PBE run on cubic Y₃Fe₆Al₂ (Im-3m, #229) finished: volume = 17 Å³ per atom
PET-OMat-S (machine-learned potential) run on orthorhombic AlBNAs (Pmm2, #25) finished: volume = 12 Å³ per atom
PET-OMat-S+D3(BJ) (machine-learned potential) run on monoclinic ordered MoS₀.₂₅Se₁.₇₅ (Cm, #8), +0.8% axial strain in the [010] direction finished: volume = 20 Å³ per atom
PBE run on AuAgGa2 (Fm-3m) finished: volume = 18 Å³ per atom
PBEsol run on tetragonal Sr₂TiSnO₆ (P4/mmm, #123), P = 4 GPa finished: volume = 12 Å³ per atom
PET-OMat-S (machine-learned potential) run on monoclinic Nb₃W₃C₅ (Cm, #8), +0.8% axial strain in the [100] direction finished: volume = 12 Å³ per atom
PBE+U run on CaSrTi2O6 (Pmm2), +2.25% uniaxial strain along [100] finished: volume = 12 Å³ per atom
PBE run on orthorhombic MgZn₂O₃ (Imm2, #44), +2% axial strain in the [010] direction finished: volume = 12 Å³ per atom
PBE run on monoclinic Cs₄PbSnSe₆ (Cm, #8), +3% (001) biaxial strain finished: volume = 45 Å³ per atom
r2SCAN+D3(BJ) run on orthorhombic AgNO₂ (Imm2, #44) finished: volume = 13 Å³ per atom; vs measured: volume 14.10 Å³/atom (diffraction)
EAM (force field) run on tetragonal Fe₄Co₃Pd (P4/mmm, #123), ordering with P4/mmm symmetry, 33% of pairs unlike finished: volume = 12 Å³ per atom
PBE+D3(BJ) run on rhombohedral PbSiAs₂ (R3m, #160), -0.75% (0001) biaxial strain finished: volume = 28 Å³ per atom
SevenNet-0 (machine-learned potential) run on rhombohedral MgCaO₂ (R-3m, #166) finished: volume = 12 Å³ per atom
PBE run on rhombohedral GaSnB₂ (R-3m, #166), P = 7.5 GPa finished: volume = 13 Å³ per atom
PBEsol run on rhombohedral ScGaGeO (R-3m, #166) finished: volume = 16 Å³ per atom
PBE+SOC run on trigonal InBNP (P3m1, #156) finished: volume = 14 Å³ per atom
EAM (force field) run on Fe3Co4Ni5 (Pmmm) finished: volume = 11 Å³ per atom
PET-OMat-S (machine-learned potential) run on Zn3S2Se (P3m1), P3m1 order with 33% unlike pairs finished: volume = 21 Å³ per atom
EAM (force field) run on Fe2Pt3Ni3 (P4mm), -1% uniaxial strain along [001] finished: volume = 12 Å³ per atom
PBE run on trigonal ordered Ga₀.₇₅Al₀.₂₅As (P3m1, #156), P = 3 GPa finished: volume = 23 Å³ per atom
SevenNet-l3i5 (machine-learned potential) run on orthorhombic Cu₃CSe (Pmmm, #47), +1.5% axial strain in the [100] direction finished: volume = 14 Å³ per atom
MEAM (force field) run on B2 FeAl, -2% (110) biaxial strain finished: volume = 12 Å³ per atom; vs measured: unstrained FeAl (Pm-3m): volume 12.32 Å³/atom (diffraction)
PBE run on half-Heusler ScPtSb finished: volume = 22 Å³ per atom
CHGNet 0.3.0 (machine-learned potential) run on LiMoP2O8 (P21/c), -4.5% uniaxial strain along [100] finished: volume = 12 Å³ per atom